Q: What does DFT (LDA) give for Zn2SSe (space group P3m1, no. 156) (+2% uniaxial strain along [11-20], other dimensions held)?
A: The calculated band gap is 1.42 eV.

Task: estimate the GW (G0W0 from PBE) result for cubic perovskite barium zirconate.
Answer: calculated band gap 4.63 eV
In experiments on it, the band gap is 5.3 eV (cubic perovskite).

Task: estimate the DFT-HSE06 result for YScAl2O6 (space group P-3m1, no. 164) (+2.4% biaxial strain in the (10-10) plane, other dimensions held).
Answer: calculated band gap 5.34 eV

Task: estimate the DFT-PBE result for InGaN2 (space group P3m1, no. 156) (+2% biaxial strain in the (0001) plane, other dimensions held) (remark: doubtful: the gap is so narrow that the bands may be crossed or inverted).
Answer: calculated band gap 0.11 eV
In the lab, In0.5Ga0.5N (alloy, wurtzite, P63mc) shows a band gap of 1.75 eV (film, 295 K, optical absorption).

Q: What does B3LYP give for RbKNb2O6 (space group P4/mmm) (+0.8% uniaxial strain along [001])?
A: The calculated band gap is 3.13 eV.

Task: estimate the HSE06@PBE result for cubic diamond (carbon).
Answer: calculated band gap 5.23 eV
When it is measured, the band gap is 5.47 eV (diamond).

Task: estimate the DFT-HSE06 result for Ge2Sb2Se5 (space group P-3m1, no. 164).
Answer: calculated band gap 0.40 eV

Task: estimate the HSEsol result for YGaN2 (space group P4/mmm, no. 123).
Answer: calculated band gap 0.00 eV

Q: What does DFT-PBE give for zinc silicate-II (+2.25% shear strain between [110] and [001])?
A: The calculated band gap is 2.62 eV.
Experiment gives unstrained Zn2SiO4 (willemite, R-3) a band gap of 5.4 eV.

Task: estimate the GLLB-SC result for CdBeZn2Se2Te2 (space group Cmm2).
Answer: calculated band gap 2.10 eV

Q: What does DFT-PBEsol give for LaBiAl2O6 (space group I-42m, no. 121) (+1.2% biaxial strain in the (001) plane)?
A: The calculated band gap is 2.46 eV.

Task: estimate the LDA (VWN) result for tin monoxide (space group Pmn21, no. 31) (at 3 GPa).
Answer: calculated band gap 1.16 eV
When SnO (P4/nmm) at ambient pressure is measured, the band gap is 0.7 eV.